Cu2CaKSb2 [P-3m1], pair: Ca K | PET-MAD, in a cluster expansion on structures that the potential relaxed and DFT didn't | proportion of antisites at 1000 K predicted by a cluster expansion of machine learning interatomic potential energies: 0.3 % | E_ord (MLIP-CE): 43 meV atom⁻¹
Al2HgTe4 [Pc] | r2SCAN+rVV10 | mass per unit volume: 5.63 g/cm3 | signed distance to the hull of all other phases (positive above): 5 meV atom⁻¹ | cohesion energy: 3.04 eV per atom [expt.: Al2HgTe4 (defect chalcopyrite (uncertain), I-4): density = 5.81 g/cm³]
Ca2Co11O22 [P1] | r2SCAN+U | V/N: 11.5 Å³ per atom
Au3SbS3 [R3c], temperature: 600, bands: hse06, carriers: electrons, doping: 19 | derived from AMSET without the carriers' screening of phonons (r2SCAN's bands fitted to HSE06's, with spin-orbit coupling), and from the phonons' Boltzmann equation (r2SCAN+rVV10) | figure of merit zT at 600 K and optimal electron doping, with κl scaled from its 300 K value: 1.83
Cs2NaSn3Sb3 [P3m1] | r2SCAN+rVV10 | ΔHf: -0.40 eV per atom
TmTh2Pt2AgSn3 [P3m1], temperature: 300, carriers: holes, doping: 19 | AMSET in r2SCAN | hole mobility at room temperature (AMSET): 492 cm²/Vs | Seebeck coefficient calculated with AMSET at room temperature and a hole concentration of 10¹⁹ cm⁻³: 312 uV/K | maximum p-type power factor at room temperature from AMSET: 74.2 μW/(cm K²)
CAsOF7 [Cm] | rev-vdW-DF2 | V/N: 14.0 Å³ per atom
perovskite ScLaO3 | DD-r2SCANH with spin-orbit coupling | calculated electronic band gap: 6.64 eV [expt.: band gap = 6.0 eV (onset of optical conductivity)]
Fe5O6 [P21], gap: HSE06, wavelength: 589, thickness: 30 | an independent-particle absorption spectrum (r2SCAN+U, shifted to HSE06's gap) | calculated absorption onset offset E_onset − Eg: 0.02 eV | real refractive index (589 nm): 2.32 | birefringence (λ = 589 nm): 0.458
TaSiAs [P4/nmm] | DFT (r2SCAN) | V/N: 16.1 Å³ per atom [expt.: volume = 16.03 Å³/atom (diffraction)]
AlMn2Na5F12 [P21/c] | r2SCAN+U | maximum on-site magnetic moment: 4.17 μ_B | saturation magnetisation μ_0M_s: 0.00 T | ferromagnetic stabilization energy relative to the lowest competing magnetic order: -7 meV per magnetic atom
Sc4Y2SiS5 [C2/m], wavelength: 555, thickness: 200 | PBEsol, for the best-conducting or the mean polarisation (remark: above a zero of ε1 at 1.67 eV that is too damped to count) | energy of the first plasmon for the polarisation of highest conductivity or averaged over polarisations: 17.91 eV
BaCd17Pb [R3m] | DFT (r2SCAN) | net magnetic moment μ: 0.00 μB per atom
AlZnCuAgSe4 [P3m1] | r2SCAN+rVV10, for the best-conducting or the mean polarisation (remark: above a zero of ε1 at 1.11 eV that is too damped to count) | energy of the first plasmon for the polarisation of highest conductivity or averaged over polarisations: 15.54 eV
ZnB2O4 [I-4], temperature: 300, grain: 20 | hybrid DFT (HSE06) | phonon thermal conductivity in the direction of highest conductivity at room temperature from HSE06 Boltzmann transport calculations: 29.68 W/(m·K) | directionally averaged lattice thermal conductivity κL of the isotopically pure crystal at room temperature from the HSE06 phonon BTE: 30.59 W/(m·K) | relative weight of the four-phonon channel in the scattering of phonons that carry heat, from HSE06-based Boltzmann transport at room temperature: 3.9 % | phonon MFP at 50% of cumulative κL at room temperature from the HSE06 Boltzmann transport equation: 235.4 nm | lattice thermal conductivity κa at room temperature (Boltzmann transport, HSE06 hybrid functional): 29.09 W/(m·K) | b-axis lattice thermal conductivity at room temperature (HSE06, phonon BTE): 29.09 W/(m·K)
Li2GeSe3 [Cc] | r2SCAN+rVV10 | ΔHf: -0.89 eV per atom
GaLa2N3 [C2/c] | DFT (r2SCAN) | optical dielectric constant calculated with r2SCAN: 7.66
NaCl-type LiH | hybrid DFT (HSE06) | valence-band Nv*K* at the HSE06 level: 14.5 | mh* in the lightest direction (HSE06): 0.46 m_0 | HSE06 hole effective mass along the heaviest direction: 0.46 m_0 | assured hole Fermi surface complexity factor (HSE06): 14.5 | assured hole density-of-states effective mass (HSE06): 2.70 m_0
HgMg2Te3 [Fdd2] | DFT (r2SCAN) | calculated electronic band gap: 1.67 eV
CuLuO3 [Ama2] | r2SCAN+U | calculated Kane energy parameter of the lowest vertical band-to-band transition: 0.01 eV | calculated absorption onset offset E_onset − Eg: 0.55 eV | birefringence (λ = 589 nm): 0.696 | real refractive index (589 nm): 3.04
Pb3Ac5Ge [P63/mcm], (21-32) surface plane | DFT (r2SCAN) (remark: perhaps lowered by a distortion) | surface energy per unit area: 0.74 J/m^2
PbHfO3 [R3c], (11-20) surface | DFT (r2SCAN) | surface energy per unit area: 1.28 J/m^2
Nb2TaCs3O6F6 [Pc] | DFT (r2SCAN) | optical dielectric constant: 3.35 | frequency of the lowest Γ-point optical mode: 36 cm⁻¹ | highest optical phonon frequency for q → 0 including the nonanalytic term: 937 cm⁻¹ | average frequency ω_avg of the polar lattice vibrations: 129 cm⁻¹
AlCuS2 [Pna21], carriers: electrons | a thermal average over PBEsol's bands (fitted to HSE06's) | electron conductivity effective mass (HSE06): 0.248 m_0
SOF7B [R3m], (11-20) surface plane | r2SCAN+rVV10 | surface energy per unit area: 0.17 J/m^2
Rh2AlFe2LiO8 [P43212], (100) surface plane | r2SCAN+U (remark: may be polar) | surface energy per unit area: 1.68 J/m^2
Sr3Pb2Be4Ti4O17 [C2] | DFT (r2SCAN) | V/N: 11.3 Å³ per atom
BiSbTe3 [C2/m] | r2SCAN+rVV10 | B0: 25 GPa
SnBa2SbN [R3m], (11-20) surface plane | r2SCAN+rVV10 | ionization potential: 3.25 eV
Ga2ZnGeN4 [I-42m], temperature: 300, grain: 20 | Boltzmann equation in r2SCAN | Tr(κL)/3 at room temperature from DFT (r2SCAN) and the Boltzmann transport equation: 88.67 W/(m·K) | 300 K lattice thermal conductivity (LTC) in the lowest-κ direction from r2SCAN Boltzmann transport calculations: 87.01 W/(m·K) | κL,max/κL,min at room temperature (r2SCAN, BTE): 1.06 | ⟨Γ/ω⟩ (phonon BTE, r2SCAN, 300 K): 0.39 % | relative coherence contribution to the lattice thermal conductivity at room temperature (BTE, r2SCAN): 0.20 % | average lattice thermal conductivity at room temperature for a grain size of 20 nm (r2SCAN): 11.1 W/(m·K)
In2Bi2Te5 [P-3m1] | DFT (r2SCAN) | spin polarization of the current (negative for minority spin): 0.00 % | ωp,min over all directions: 3.10 eV | ωp (maximum over directions): 3.38 eV | resistivity–mean free path product: 27.5 10⁻¹⁶ Ω m² | resistivity–mean free path product along the most favorable axis: 26.2 10⁻¹⁶ Ω m² | worst-axis ρλ product: 30.4 10⁻¹⁶ Ω m²
Cu4KTe2S [P4/mmm] | DFT (PBEsol) | V/N: 20.3 Å³ per atom